First-principles data

hawleyite (cadmium sulfide) by DFT (PBE) → elastic stiffness constant C<sub>44</sub> 25.58 GPa, ν<sub>H</sub> 0.354, polycrystalline longitudinal sound velocity 4.090 km/s, polycrystalline shear wave velocity 1.946 km/s, Debye temperature (elastic) 219.6 K [lab value: CdS (P63mc): longitudinal speed of sound 4.5 km/s (single crystal, 300 K, piezoelectrically active mode), transverse speed of sound 1.8 km/s (300 K); CdS (hexagonal, P63mc): Poisson's ratio 0.38 (polycrystal, 293 K); CdS (wurtzite, P63mc): Debye temperature 219 K (0 K)]
HgZn<sub>2</sub>S<sub>3</sub> (I-4m2, No. 119) by PET-OMat-S (machine-learned potential) → elastic stiffness constant C<sub>44</sub> 36.68 GPa, ν<sub>H</sub> 0.312, polycrystalline longitudinal sound velocity 4.244 km/s, polycrystalline shear wave velocity 2.220 km/s, Debye temperature (elastic) 262.9 K
B1 magnesium sulfide by DFT (PBE) → elastic stiffness constant C<sub>44</sub> 54.03 GPa, ν<sub>H</sub> 0.216, polycrystalline longitudinal sound velocity 7.402 km/s, polycrystalline shear wave velocity 4.455 km/s, Debye temperature (elastic) 561.2 K
ilmenite-type MgGeO3 (R-3) by PET-OMAD-S (machine-learned potential) → elastic stiffness constant C<sub>44</sub> 81.41 GPa, ν<sub>H</sub> 0.269, polycrystalline longitudinal sound velocity 7.815 km/s, polycrystalline shear wave velocity 4.394 km/s, Debye temperature (elastic) 680.3 K [lab value: longitudinal speed of sound 7.97 km/s (ilmenite structure, polycrystal), transverse speed of sound 4.21 km/s (ilmenite structure, polycrystal)]
NbIr3 (Pm-3m) by DFT-LDA → elastic stiffness constant C<sub>44</sub> 278.4 GPa, ν<sub>H</sub> 0.239, polycrystalline longitudinal sound velocity 5.893 km/s, polycrystalline shear wave velocity 3.450 km/s, Debye temperature (elastic) 468.5 K
MoCoRhCu (I-4m2, No. 119) by PET-OMat-S (machine-learned potential) → elastic stiffness constant C<sub>44</sub> 117.3 GPa, ν<sub>H</sub> 0.345, polycrystalline longitudinal sound velocity 5.596 km/s, polycrystalline shear wave velocity 2.719 km/s, Debye temperature (elastic) 387.3 K
BaGaGeH (P3m1, No. 156) by PET-OMAD-S (machine-learned potential) → elastic stiffness constant C<sub>44</sub> 36.32 GPa, ν<sub>H</sub> 0.226, polycrystalline longitudinal sound velocity 3.903 km/s, polycrystalline shear wave velocity 2.324 km/s, Debye temperature (elastic) 279.5 K
NaCdSi (P4/nmm, No. 129) by PET-MAD-S 1.6 (machine-learned potential) → elastic stiffness constant C<sub>44</sub> 17.79 GPa, ν<sub>H</sub> 0.258, polycrystalline longitudinal sound velocity 3.340 km/s, polycrystalline shear wave velocity 1.907 km/s, Debye temperature (elastic) 221.5 K
wurtzite zinc sulfide (P6<sub>3</sub>mc, No. 186), P = 5 GPa by PET-OMAD-S (machine-learned potential) → elastic stiffness constant C<sub>44</sub> 27.35 GPa, ν<sub>H</sub> 0.346, polycrystalline longitudinal sound velocity 5.648 km/s, polycrystalline shear wave velocity 2.738 km/s, Debye temperature (elastic) 348.6 K [lab value: ZnS (F-43m) at ambient pressure: transverse speed of sound 2.78 km/s (from the shear modulus and density); ZnS (P63mc) at ambient pressure: C44 28.6 GPa, Poisson's ratio 0.31 (single crystal); ZnS (phase not stated) at ambient pressure: Debye temperature 336 K; ZnS (sphalerite, F-43m) at ambient pressure: longitudinal speed of sound 5.38 km/s (isotropic polycrystal average)]
TlSbTe<sub>2</sub> (thallium antimony telluride) (R-3m, No. 166) by DFT (PBEsol) → elastic stiffness constant C<sub>44</sub> 34.67 GPa, ν<sub>H</sub> 0.249, polycrystalline longitudinal sound velocity 2.978 km/s, polycrystalline shear wave velocity 1.722 km/s, Debye temperature (elastic) 178.6 K
InBSb2 (P-4m2) by PET-OMAD-S (machine-learned potential) → elastic stiffness constant C<sub>44</sub> 42.13 GPa, ν<sub>H</sub> 0.310, calculated Vickers hardness (empirical relation) 4.076 GPa, polycrystalline longitudinal sound velocity 4.015 km/s, polycrystalline shear wave velocity 2.108 km/s, Debye temperature (elastic) 239.3 K
TiNbRu<sub>2</sub> (P4/mmm, No. 123) by SevenNet-l3i5 (machine-learned potential) → elastic stiffness constant C<sub>44</sub> 55.93 GPa, ν<sub>H</sub> 0.412, polycrystalline longitudinal sound velocity 5.633 km/s, polycrystalline shear wave velocity 2.176 km/s, Debye temperature (elastic) 295.6 K
Na (Im-3m) by DFT (PBE) → elastic stiffness constant C<sub>44</sub> 6.05 GPa, ν<sub>H</sub> 0.344 [lab value: C44 4.2 GPa (300 K), Poisson's ratio 0.34 (bcc, 298 K, annealed)]
AlB2-type scandium diboride, P = 20 GPa by PET-OMAD-S (machine-learned potential) → elastic stiffness constant C<sub>44</sub> 233.2 GPa, ν<sub>H</sub> 0.155, polycrystalline longitudinal sound velocity 11.69 km/s, polycrystalline shear wave velocity 7.470 km/s, Debye temperature (elastic) 1178 K [lab value: ScB2 (P6/mmm) at ambient pressure: Debye temperature 790 K (calorimetric)]
NbMo3N4 (P-6m2) by MACE-MPA-0 (machine-learned potential) → elastic stiffness constant C<sub>44</sub> 177.4 GPa, ν<sub>H</sub> 0.288, polycrystalline longitudinal sound velocity 8.592 km/s, polycrystalline shear wave velocity 4.690 km/s, Debye temperature (elastic) 717.0 K
InN (indium nitride), -0.5% [0001] uniaxial strain by DFT (PBEsol) → elastic stiffness constant C<sub>44</sub> 48.07 GPa, E<sub>strain</sub> 0.216 meV atom⁻¹, stress along the uniaxial loading direction (positive for tension) -0.858 GPa, ν<sub>H</sub> 0.326, polycrystalline longitudinal sound velocity 5.477 km/s, polycrystalline shear wave velocity 2.786 km/s [lab value: InN (P63mc): C44 55 GPa (film, grazing-incidence inelastic x-ray scattering)]
AlB2N2P (P3m1) by PET-OMat-S (machine-learned potential) → elastic stiffness constant C<sub>44</sub> 25.25 GPa, ν<sub>H</sub> 0.346, polycrystalline longitudinal sound velocity 9.570 km/s, polycrystalline shear wave velocity 4.641 km/s, Debye temperature (elastic) 730.4 K
CsCl-type CaTl (Pm-3m) by DFT-LDA → elastic stiffness constant C<sub>44</sub> 36.47 GPa, ν<sub>H</sub> 0.282, polycrystalline longitudinal sound velocity 3.067 km/s, polycrystalline shear wave velocity 1.689 km/s, Debye temperature (elastic) 188.2 K
tetragonal lanthanum vanadate by PET-OMAD-S (machine-learned potential) → elastic stiffness constant C<sub>44</sub> 20.09 GPa, ν<sub>H</sub> 0.286, polycrystalline longitudinal sound velocity 4.695 km/s, polycrystalline shear wave velocity 2.571 km/s, Debye temperature (elastic) 342.6 K
NiPtCu2 (I4/mmm) by MACE-MPA-0 (machine-learned potential) → elastic stiffness constant C<sub>44</sub> 89.85 GPa, ν<sub>H</sub> 0.343, polycrystalline longitudinal sound velocity 4.448 km/s, polycrystalline shear wave velocity 2.173 km/s, Debye temperature (elastic) 311.2 K
HfZr<sub>2</sub>NbN<sub>4</sub> (P-6m2, No. 187) by PET-OMAD-S (machine-learned potential) → elastic stiffness constant C<sub>44</sub> 132.6 GPa, ν<sub>H</sub> 0.261, polycrystalline longitudinal sound velocity 6.835 km/s, polycrystalline shear wave velocity 3.887 km/s, Debye temperature (elastic) 573.6 K
TiTaGe<sub>2</sub> (R-3m, No. 166) by PET-OMAD-S (machine-learned potential) → elastic stiffness constant C<sub>44</sub> 98.39 GPa, ν<sub>H</sub> 0.305, polycrystalline longitudinal sound velocity 4.827 km/s, polycrystalline shear wave velocity 2.556 km/s, Debye temperature (elastic) 330.1 K
BeHgZnTe<sub>3</sub> (P3m1, No. 156) by PET-OMAD-S (machine-learned potential) → elastic stiffness constant C<sub>44</sub> 14.47 GPa, ν<sub>H</sub> 0.333, polycrystalline longitudinal sound velocity 3.308 km/s, polycrystalline shear wave velocity 1.656 km/s, Debye temperature (elastic) 182.1 K
Ag<sub>2</sub>CuIn (P-6m2, No. 187) by PET-OMAD-S (machine-learned potential) → elastic stiffness constant C<sub>44</sub> 41.49 GPa, ν<sub>H</sub> 0.348, polycrystalline longitudinal sound velocity 3.776 km/s, polycrystalline shear wave velocity 1.825 km/s, Debye temperature (elastic) 237.6 K
HfWVC<sub>2</sub> (R3m, No. 160) by SevenNet-0 (machine-learned potential) → elastic stiffness constant C<sub>44</sub> 82.01 GPa, ν<sub>H</sub> 0.361, polycrystalline longitudinal sound velocity 5.635 km/s, polycrystalline shear wave velocity 2.628 km/s, Debye temperature (elastic) 382.3 K
BaMg<sub>2</sub>Bi<sub>2</sub> (P-3m1, No. 164) by PET-OMAD-S (machine-learned potential) → elastic stiffness constant C<sub>44</sub> 23.13 GPa, ν<sub>H</sub> 0.242, polycrystalline longitudinal sound velocity 3.119 km/s, polycrystalline shear wave velocity 1.819 km/s, Debye temperature (elastic) 186.6 K
half-Heusler MgPtSb by DFT (PBEsol) → elastic stiffness constant C<sub>44</sub> 40.86 GPa, ν<sub>H</sub> 0.336, polycrystalline longitudinal sound velocity 4.089 km/s, polycrystalline shear wave velocity 2.034 km/s, Debye temperature (elastic) 248.0 K
Pb<sub>2</sub>SnS<sub>3</sub> (P-3m1, No. 164) by DFT (PBEsol) → elastic stiffness constant C<sub>44</sub> 51.60 GPa, ν<sub>H</sub> 0.266, polycrystalline longitudinal sound velocity 3.870 km/s, polycrystalline shear wave velocity 2.187 km/s, Debye temperature (elastic) 247.5 K
TiAgAl2 (P-6m2) by EAM (force field) (remark: doubtful: it relaxed to a cell whose proportions differ from the given one's by over 8%) → elastic stiffness constant C<sub>44</sub> 15.78 GPa, ν<sub>H</sub> 0.368, polycrystalline longitudinal sound velocity 4.908 km/s, polycrystalline shear wave velocity 2.240 km/s, Debye temperature (elastic) 290.4 K
NbTaC2 (P4/nmm) by PET-OMAD-S (machine-learned potential) → elastic stiffness constant C<sub>44</sub> 106.5 GPa, ν<sub>H</sub> 0.283, polycrystalline longitudinal sound velocity 6.576 km/s, polycrystalline shear wave velocity 3.619 km/s, Debye temperature (elastic) 540.2 K
Sc<sub>2</sub>GaC<sub>2</sub> (I4/mmm, No. 139) by PET-OMAD-S (machine-learned potential) → elastic stiffness constant C<sub>44</sub> 76.05 GPa, ν<sub>H</sub> 0.205, polycrystalline longitudinal sound velocity 7.565 km/s, polycrystalline shear wave velocity 4.609 km/s, Debye temperature (elastic) 638.0 K
Sn<sub>3</sub>Si<sub>5</sub> (P-4m2, No. 115) by DFT (PBEsol) → elastic stiffness constant C<sub>44</sub> 51.13 GPa, ν<sub>H</sub> 0.248, calculated Vickers hardness (empirical relation) 6.216 GPa, polycrystalline longitudinal sound velocity 5.460 km/s, polycrystalline shear wave velocity 3.162 km/s, Debye temperature (elastic) 357.2 K